Compound; Symmetry; Case; Functional; Remark; Result; measured
CrIrCoSn; F-43m; -; r²SCAN; -; "density of states within about 0.2 eV of the Fermi level 0.520 states/eV per atom; mean Fermi velocity 2.140 10⁵ m/s; spin polarisation near the Fermi level 88.39 %; largest spin moment on one atom 2.595 μB"; -
Co4PdFe; Cm; -; r²SCAN; -; "density of states within about 0.2 eV of the Fermi level 0.850 states/eV per atom; spin polarisation near the Fermi level -70.11 %; largest spin moment on one atom 2.905 μB"; -
V2Rh3Pt; Cmmm; +1.5% [010]/[001] shear strain; r²SCAN; -; "density of states within about 0.2 eV of the Fermi level 0.923 states/eV per atom; energy relative to the unstrained cell 1.276 meV/atom; shear stress 1.987 GPa"; -
Ti5Nb; Amm2; -; PBEsol; -; density of states within about 0.2 eV of the Fermi level 1.360 states/eV per atom; -
La2Li3AlSn4; P-4m2; -; SCAN; -; density of states within about 0.2 eV of the Fermi level 0.116 states/eV per atom; -
HfTi4N5; Immm; uniaxially strained by +1% along [010]; r²SCAN; -; "density of states within about 0.2 eV of the Fermi level 0.402 states/eV per atom; energy relative to the unstrained cell 1.677 meV/atom; uniaxial stress, positive in tension 5.210 GPa"; -
Sc2SnO; P6_3/mmc; -; WC; -; density of states within about 0.2 eV of the Fermi level 0.478 states/eV per atom; -
Mn3Sn; Fm-3m; uniaxially strained by -4.5% along [001]; rVV10; "not the ground state; doubtful"; "density of states within about 0.2 eV of the Fermi level 0.718 states/eV per atom; mean Fermi velocity 1.945 10⁵ m/s; spin polarisation near the Fermi level 94.16 %; largest spin moment on one atom 2.997 μB; magnetocrystalline anisotropy (positive for an easy axis) -0.038 meV/atom; magnetocrystalline anisotropy per volume (positive for an easy axis) -0.442 MJ/m³"; unstrained Mn3Sn (P63/mmc): ordered moment = 2.54 μB (single crystal, for Mn, single-crystal neutron diffraction at 300 K)